{"formula": "tetragonal ZnO", "sg": "P4₂/mnm, #136", "xc": "CHGNet 0.3.0 (machine-learned potential)", "V/N [Å3/atom]": 12.9, "lab value": "ZnO (P63mc): volume 11.90 Å³/atom (293 K, diffraction)"}
{"formula": "1T-TiSe₂", "xc": "DFT (LDA)", "V/N [Å3/atom]": 20.1, "lab value": "volume 21.60 Å³/atom (diffraction)"}
{"formula": "tetragonal Ba₂RuNbO₆", "sg": "P4/mmm, #123", "case": "+1% uniaxial strain along [110]", "xc": "DFT-r2SCAN", "V/N [Å3/atom]": 13.5}
{"formula": "MnPd", "sg": "C2/m", "xc": "DFT-PBEsol", "V/N [Å3/atom]": 14.0, "lab value": "MnPd (P4/mmm): volume 14.84 Å³/atom (diffraction)"}
{"formula": "trigonal W₂MoO₉", "sg": "P-3m1, #164", "case": "+1.2% biaxial strain in the (11-20) plane", "xc": "PET-OMat-S (machine-learned potential)", "V/N [Å3/atom]": 14.4}
{"formula": "monoclinic Zr₄S₃Se₃Te₂", "sg": "Pm, #6", "xc": "PBE+D3(BJ)", "V/N [Å3/atom]": 24.6}
{"formula": "orthorhombic Pb₆Sn₂Se₃Te₅", "sg": "Amm2, #38", "xc": "DFT-PBEsol", "V/N [Å3/atom]": 30.9}
{"formula": "monoclinic InAlGa₂O₆", "sg": "Cm, #8", "case": "+2.4% uniaxial strain along [100]", "xc": "DFT-PBEsol", "V/N [Å3/atom]": 10.8}
{"formula": "tetragonal Li₄Fe₄As₃Bi", "sg": "P4mm, #99", "case": "-2.4% uniaxial strain along [001]", "xc": "DFT-PBEsol", "V/N [Å3/atom]": 14.9}
{"formula": "tetragonal ScInN₂", "sg": "P4/mmm, #123", "case": "-0.5% uniaxial strain along [001]", "xc": "DFT-PBEsol", "V/N [Å3/atom]": 12.1}
{"formula": "RbLiTa2O6", "sg": "R32", "xc": "MACE-MPA-0 (machine-learned potential)", "V/N [Å3/atom]": 12.8}
{"formula": "trigonal GaAlN₂", "sg": "P3m1, #156", "xc": "MACE-MPA-0+D3(BJ) (machine-learned potential)", "V/N [Å3/atom]": 11.0}